* V2O5 (vanadium pentoxide) in P-1, no. 2, -2% uniaxial strain along [100]: vdW-DF-cx calculated smallest direct gap 1.808 eV; vs expt.: unstrained V2O5 (Pmmn): smallest direct gap = 2.3 eV (powder, diffuse reflectance)